How well do first-principles methods describe Na14Mn2O9 (P-3)?

### Lattice constant a
| source | value | notes |
|---|---|---|
| PBE+U | 6.736 Å | calculated |
| r2SCAN | 6.607 Å | calculated |
| PBEsol | 6.644 Å | calculated |
| experiment | 6.669 Å | diffraction |

### Volume
| source | value | notes |
|---|---|---|
| PBE+U | 14.83 Å³/atom | calculated |
| r2SCAN | 14.04 Å³/atom | calculated |
| r2SCAN+U | 14.12 Å³/atom | calculated |
| experiment | 14.41 Å³/atom | diffraction |

### Lattice constant c
| source | value | notes |
|---|---|---|
| r2SCAN | 9.267 Å | calculated |
| PBEsol | 9.289 Å | calculated |
| PBE+U | 9.437 Å | calculated |
| experiment | 9.353 Å | diffraction |